DFT results

Compound	Symmetry	Case	Functional	Remark	Result	measured
monoclinic sodium thallium bromide (Na2Tl3Br5)	C2/m, #12	(100) slab, thickness t = 12.7 Å	r2SCAN+SOC	doubtful: it includes the strain energy of another functional's geometry	E_surf 0.20 J/m2	-
rhombohedral Co-Pd compound Co4Pd	R-3m, #166	(11-20) slab, thickness t = 6.3 Å	HSE06	-	theoretical band gap 0.00 eV	-
monoclinic Ga5BAs6	Cm, #8	point defect V_As^{×} (site 3 of 6), pure-element reservoirs, 72-atom supercell	HSE06	doubtful: it includes the strain energy of another functional's geometry	formation enthalpy 3.41 eV	-
Nb2Ir9Rh	P4/mmm	-	HSE06	-	N(E) within ~0.4 eV of E_F 0.569 states/eV per atom; modulus of rigidity (Hill average) 226.3 GPa; Hill Young's modulus E_H 560.4 GPa; c11 593.6 GPa; c12 237.0 GPa; c13 235.9 GPa	-
Au8In3	C2/m	Ag substituting for In (next to 11 Au and 1 In), 1 in 9	PBEsol	-	substitutional energy 0.22 eV	-
monoclinic niobium tetratelluride	C2/c, #15	point defect Pd_Nb, 1 out of 6	HSE06	doubtful: it includes the strain energy of another functional's geometry	substitutional energy 2.15 eV	-
rhombohedral nickel oxide	R-3m, #166	-	PBEsol	-	theoretical largest eigenvalue gap in the neighborhood of the Fermi level 0.725 eV; theoretical highest occupied to lowest unoccupied eigenvalue gap 0.725 eV	band gap = 3.5 eV (4 K, optical reflectivity)
rhombohedral Sc-Zr-Co compound Sc3ZrCo8	R3m, #160	-	PBEsol	doubtful: the cells may be in different spin or electronic states, so their differences needn't come from the stated change	N(E) within ~0.4 eV of E_F 1.285 states/eV per atom	-
tetragonal Ti-Co-Al compound Ti3Co5Al2	P4/mmm, #123	(101) slab, thickness t = 11.4 Å	r2SCAN	doubtful	magnetic moment 0.35 μB per atom	-
AuI	C2/m	sheet, 1 layer	HSE06+D3(BJ)	-	theoretical smallest direct gap 2.970 eV; hole effective mass m_h* harmonically averaged over directions 0.413 m_0	-
tetragonal barium magnesium phosphide (BaMg2P2)	I4/mmm, #139	-	r2SCAN+SOC	-	theoretical largest eigenvalue gap in the neighborhood of the Fermi level 1.060 eV; theoretical highest occupied to lowest unoccupied eigenvalue gap 1.060 eV	-
La2Mn3RhP4	P-4m2	-	r2SCAN+rVV10	-	N(E) within ~0.4 eV of E_F 0.738 states/eV per atom	-
tetragonal Sr-Hg-In compound SrHg2In2	I4/mmm, #139	(100) slab, thickness t = 6.9 Å	r2SCAN	-	mean nearest-neighbour distance 3.017 Å; geometric slab thickness excluding atomic radii 5.104 Å; shortest interatomic distance d_min 2.858 Å	-
BaSr	-	(001) film, about 10 Å thick, with Ca for the outermost Sr	r2SCAN	-	theoretical band gap 0.00 eV	-
Ta2BSe2	-	point defect Te_Se in a sheet, 1 out of 14	r2SCAN	doubtful	work function 5.29 eV	-
tetragonal magnesium acetylide	P4_2/mnm, #136	point defect Sn_Mg, 1 out of 8	HSE06	-	substitutional energy 4.38 eV	-
Sc4RuCu2Ga	R-3m	(10-10) surface, 5.3 Å film	r2SCAN	-	work function 3.41 eV	-
tetragonal Ti-Nb-Mo-Al compound TiNbMo2Al12	I4/mmm, #139	point defect Mo_Al^{×} (next to 8 Al, 2 Nb and 2 Ti), simulation box of 32 atoms	r2SCAN	-	N(E) within ~0.4 eV of E_F 0.346 states/eV per atom	-
cubic cadmium oxide	Fm-3m, #225	-	OFR2	-	N(E) within ~0.4 eV of E_F 0.312 states/eV per atom	-
Sr2RuCoSi2	P-4m2	-	r2SCAN	-	bulk modulus B_0 37 GPa	-
Pb2ZrTiO6	P4mm	neutral O vacancy (next to 2 Ti), 30-atom cell	r2SCAN	-	theoretical largest eigenvalue gap in the neighborhood of the Fermi level 1.325 eV; theoretical highest occupied to lowest unoccupied eigenvalue gap 0.553 eV	-
UNi4Sn	F-43m	-	PBEsol	-	N(E) within ~0.4 eV of E_F 1.471 states/eV per atom; electron spin polarization in an energy window around E_F 44.46 %; maximum spin magnetic moment on a single atom 1.018 Bohr magnetons	-
orthorhombic cadmium telluride	Pnma, #62	(001) slab, thickness t = 11.5 Å	TPSS	doubtful: it includes the strain energy of another functional's geometry	E_surf 0.06 J/m2	-
trigonal ZrNb3CN3	P3m1, #156	(11-20) slab, thickness t = 6.1 Å	r2SCAN	-	mean nearest-neighbour distance 2.085 Å; geometric slab thickness excluding atomic radii 4.625 Å; shortest interatomic distance d_min 1.978 Å	-
tetragonal Pt-Ni-Ga compound Pt2NiGa	P4/mmm, #123	-	mTASK	-	N(E) within ~0.4 eV of E_F 0.733 states/eV per atom	-
Hf5TaC4N2	P-3m1	neutral N vacancy, 36-atom cell, from the pure elements	HSE06	doubtful: it includes the strain energy of another functional's geometry	formation enthalpy 3.00 eV	-
Sr5Si2Bi	I4/mcm	-	r2SCAN	-	lattice parameter a 8.309 Å; unit cell dimension c 15.80 Å	-
monoclinic LaCrOSe2	C2/m, #12	(010) slab, thickness t = 7.7 Å	r2SCAN+rVV10	-	maximum spin magnetic moment on a single atom 3.418 Bohr magnetons	-
tetragonal Cr-Mn-Pd compound CrMnPd6	P4/mmm, #123	point defect Cu_Mn, 1 out of 4	r2SCAN+rVV10	-	substitutional energy 1.27 eV	-
monoclinic Pb7SSe5Te	Cm, #8	point defect V_Se^{×} (site 2 of 5), simulation box of 42 atoms	r2SCANh	-	theoretical largest eigenvalue gap in the neighborhood of the Fermi level 0.987 eV; theoretical highest occupied to lowest unoccupied eigenvalue gap 0.987 eV	-
tetragonal Ta-Cu-Al compound TaCuAl2	P4/mmm, #123	point defect Al_Cu^{×}, simulation box of 32 atoms	HSE06	-	N(E) within ~0.4 eV of E_F 0.220 states/eV per atom	-
V2WSi6	C222	-	MACE-MPA-0 (machine-learned potential)	-	modulus of rigidity (Hill average) 166.4 GPa; Hill Young's modulus E_H 410.3 GPa; polycrystalline Poisson's ratio ν (Hill average) 0.233; v_L (polycrystal) 8.575 km s⁻¹; transverse wave speed c_T in a polycrystalline solid 5.062 km s⁻¹; Θ_D (elastic) 711.9 K	-